Computed values

crystal & space group & method & remark & cell volume per atom [A^3/atom] & experiment \\
\hline
Fe14CoNi & I4/mmm & DFT (PBEsol) & - & 11.0 & - \\
Pb2Sc & P21/m, No. 11 & optPBE-vdW & - & 26.9 & - \\
RuCo4Ni2 & I4mm & PET-OMat-S (machine-learned potential) & - & 11.3 & - \\
Pt3Ti2Se10 & C2/m, No. 12 & r2SCAN+D3(BJ) & - & 21.8 & - \\
Cu2Pt & I41/amd, No. 141 & MEAM (force field) & - & 13.0 & - \\
Cu2RuW & P4/mmm, No. 123 & MACE-MPA-0 (machine-learned potential) & - & 13.5 & - \\
Li2YLuPt2Ge2 & P-4m2 & DFT (PBEsol) & - & 16.5 & - \\
ordered Ti5Al0.5Ga0.5 & C2/m, No. 12 & DFT (PBEsol) & doubtful: it relaxed to a cell whose proportions differ from the given one's by over 8% & 16.1 & - \\
Ga6Cu4FeMn & I4/mmm, No. 139 & DFT (PBEsol) & - & 12.7 & - \\
ordered LiYI2.5Br1.5 & Cm, No. 8 & HSE06+D3 & - & 35.7 & - \\
inverse Heusler CoFe2Ge & - & MACE-MPA-0 (machine-learned potential) & - & 11.8 & - \\
ZnPdNiLa2 & Cm, No. 8 & HSE12 & - & 22.0 & - \\
AgF & P63/mmc & DFT (PBEsol) & - & 13.6 & AgF (Fm-3m): volume 14.89 Å³/atom (diffraction) \\
ordered Ca2CdAs0.5P0.5Sb & Cm, No. 8 & TPSS & - & 27.6 & - \\
ordered Ba0.5Sr0.5WO4 & I-4, No. 82 & PET-OMat-S (machine-learned potential) & - & 16.5 & - \\
MoTa3 & C2/m, No. 12 & EAM (force field) & - & 17.3 & - \\
Zn3Cd3Te4Se2 & Cm, No. 8 & hybrid DFT (HSE06) & - & 30.0 & - \\
Cr5W & C2/m, No. 12 & DFT (PBEsol) & - & 12.0 & - \\
AlAgZr & I4mm, No. 107 & EAM (force field) & - & 19.2 & - \\
Al2Ni2TaTiSi2 & Pmm2, No. 25 & MACE-MPA-0 (machine-learned potential) & - & 13.9 & - \\
EuCsS2 & R-3m, No. 166 & MACE-MPA-0 (machine-learned potential) & - & 31.9 & - \\
NiY3 & Pnma, No. 62 & PET-OMat-S (machine-learned potential) & - & 26.2 & - \\
Ta8Rh & I4/mmm & hybrid DFT (HSE06) & - & 17.4 & - \\
PtTiO4 & I41md, No. 109 & DFT (PBEsol) & - & 10.6 & - \\
Ga2NiSc & Cmcm, No. 63 & PET-OMat-S (machine-learned potential) & - & 15.7 & volume 15.59 Å³/atom (diffraction) \\
Fe2Co5Ni4Pd & C2/m & DFT (PBEsol) & - & 10.9 & - \\
GaAgNaBO4 & I-4, No. 82 & MACE-MPA-0 (machine-learned potential) & - & 11.3 & - \\
NaBC & P-6m2, No. 187 & PET-OMAD-S (machine-learned potential) & - & 9.5 & - \\
Hf2WGa2 & P4/mbm & SevenNet-l3i5 (machine-learned potential) & - & 17.9 & - \\
CuK4P2 & R-3m, No. 166 & DFT (PBEsol) & - & 32.3 & - \\
CuAuBa2As2 & P-6m2, No. 187 & DFT (PBEsol) & - & 25.5 & - \\
AuCsF6 & R-3, No. 148 & DFT (r2SCAN) & - & 17.8 & - \\